First-principles data

crystal  symmetry  observed  functional  result
AlZnRaSbTe2  P222_1  -  G0W0 from r2SCAN  calculated G0W0 band gap 1.72 eV
sodium superoxide (NaO2)  Cmcm  NaO2 (Pnnm): volume = 13.53 Å³/atom (diffraction)  r2SCAN meta-GGA  atomic volume 11.8 Å³/atom